First-principles data

At the HSE03 level, Au5HCl4 in I4/mmm shows a calculated bandgap energy of 0.67 eV.

According to HSE06+D3(BJ), Cs3Rb2Br2I3 in I4/mmm has a calculated bandgap energy of 4.81 eV.

According to PBE+D3(BJ), NbMoS4 in P-6m2 (+2.4% (0001) biaxial strain, out-of-plane dimension fixed) has a calculated bandgap energy of 0.00 eV.

According to PBE+D3(BJ), ZnO in P63/mmc has a calculated bandgap energy of 0.74 eV. As measured, ZnO (phase not stated) has a band gap of 3.25 eV (host of activated phosphor).

According to MS2, Au2CoIn in P3m1 (on the lattice of Au2AgIn) has a calculated bandgap energy of 0.00 eV.

According to DFT-PBE, V2O5 in Pbam (at 10 GPa) has a calculated bandgap energy of 0.57 eV. As measured, V2O5 (orthorhombic layered (Pmmn)) at ambient pressure has an optical gap of 2.38 eV (optical reflectance).

At the DFT-PBE level, SnSi5C6 in P3m1 (uniaxial strain ∥ [0001]: +2%, transverse dimensions constant) shows a calculated bandgap energy of 0.86 eV.

According to DFT-PBE, In2GaAlP4 in P3m1 (P3m1 order with 10% unlike pairs) has a calculated bandgap energy of 0.68 eV. As measured, Al0.25Ga0.25In0.5P (alloy, F-43m) has a band gap of 2.25 eV (disordered alloy, at direct-indirect crossover composition).